First-principles data

Ba2TiMnO6 in Fm-3m | PBEsol (remark: not the ground state) | volume: 12.0 Å3/atom
AuCoS$_2$ in R-3m, rhombohedral | HSE06 | calculated band-gap energy: 1.30 eV
ZrSn2Se6 in P-3m1 | rev-vdW-DF2 (remark: without LO-TO splitting) | highest phonon wavenumber at q = 0 (without LO–TO splitting): 244 cm-1
Rb$_2$CaZnF$_6$ in Fm-3m, cubic | rev-vdW-DF2 | harmonic mean of the directional hole effective masses: 2.048 mₑ
MgSnF$_6$ in R-3, rhombohedral | LDA | calculated lowest direct bandgap: 5.142 eV
V3W5 in Im-3m | r²SCAN | lowest optical phonon frequency at Γ (imaginary shown as negative): 150.4 cm-1
BaCaSnF$_8$ in Cm, monoclinic | r2SCAN+D3(BJ)-ATM | volume: 15.9 Å3/atom
ordered Ca$_{0.5}$Sr$_{1.5}$Zn in P4mm, tetragonal, with the lattice vectors of BaSr$_3$Zn$_2$ | SCAN | DOS within ~0.2 eV of E$_F$: 0.887 states/eV per atom
MoAu5 in P2/m | r²SCAN | volume: 17.6 Å3/atom
BaMgO$_2$ in P3$_1$21, trigonal | mBEEF | calculated lowest direct bandgap: 4.252 eV
PtCu$_3$ in C2/m, monoclinic | HSE06 | lowest optical phonon frequency at Γ (imaginary shown as negative): 91.54 cm-1
Mg$_2$Pd$_2$Al in Immm, orthorhombic, uniaxial strain ε = +0.5% along [001] | HSE06 | DOS within ~0.2 eV of E$_F$: 0.333 states/eV per atom | E$_{strain}$: -0.012 meV per atom | uniaxial stress (+ tensile, − compressive): 0.285 GPa
SnGe2As3 in Cm | PBEsol+D3(BJ) (remark: doubtful: it includes the strain energy of another functional's geometry) | heat of formation: 0.01 eV/atom
ordered Zn$_2$Sn$_{0.5}$Si$_{0.5}$O$_4$ in I-4, tetragonal | LDA (remark: doubtful: it includes the strain energy of another functional's geometry) | heat of formation: -1.95 eV/atom
Zr$_2$RuSi$_2$ in Immm, orthorhombic, uniaxial strain ε = -1% along [001] | HSE06 | DOS within ~0.2 eV of E$_F$: 0.423 states/eV per atom | E$_{strain}$: 1.632 meV per atom | uniaxial stress (+ tensile, − compressive): -3.107 GPa
CoB in Cmcm, orthorhombic | r²SCAN | calculated density: 7.595 g/cm³ | mean nearest-neighbour (NN) spacing: 1.943 Å | a-axis length: 2.840 Å | lattice parameter b: 7.123 Å | unit-cell parameter c: 3.015 Å | average nearest-neighbor distance at the 7-coordinate Co site: 2.098 Å; vs experimental value: CoB (orthorhombic, Pnma): density = 7.32 g/cm³
ordered LaYP$_{0.5}$Sb$_{0.5}$Bi in P2/m, monoclinic | optB88-vdW (remark: doubtful: it includes the strain energy of another functional's geometry) | mixing enthalpy with respect to P2/m La$_4$PSbBi$_2$ and P2/m Y$_4$PSbBi$_2$: 21.27 meV per atom
Ti4RuPd in P4/mmm, -3% biaxial strain in the (001) plane, other dimensions held | PBEsol (remark: without LO-TO splitting) | highest phonon wavenumber at q = 0 (without LO–TO splitting): 350 cm-1
VPdNi$_2$Ge$_2$ in P4mm, tetragonal, pressure: 15 GPa | r²SCAN | lowest optical phonon frequency at Γ (imaginary shown as negative): 110.5 cm-1
VNi2Al3 in P4/mmm | OFR2 | volume: 12.4 Å3/atom
CaCdOS in P6$_3$mc, hexagonal | PBEsol | bulk modulus B$_0$: 71 GPa
Ag$_2$CdZrS$_4$ in I-42m, tetragonal, (100) in-plane biaxial strain of -1.5% | HSE06 | volume: 24.7 Å3/atom
CO$_2$ in R-3m, rhombohedral, pressure: 6 GPa | PBEsol+D3(BJ) (remark: without LO-TO splitting) | highest phonon wavenumber at q = 0 (without LO–TO splitting): 2321 cm-1; vs experimental value: CO2 (alpha-CO2 (cubic), Pa-3): highest zone-centre phonon = 2344 cm⁻¹ (film, 65 K, infrared transmission spectroscopy)
CoN in F-43m | AM05 | DOS within ~0.2 eV of E$_F$: 0.703 states/eV per atom | avg. Fermi velocity v$_F$: 5.087 10⁵ m/s